DFT results

According to PW91, BaPbTi2S6 (P4/mmm) has a theoretical E_gap of 0.00 eV.
In the lab, CrSi2 (P6222) at ambient pressure shows a band gap of 0.35 eV. At the HSE06 level, C40 CrSi2 (P6222) (at 4.5 GPa) shows a theoretical E_gap of 1.24 eV.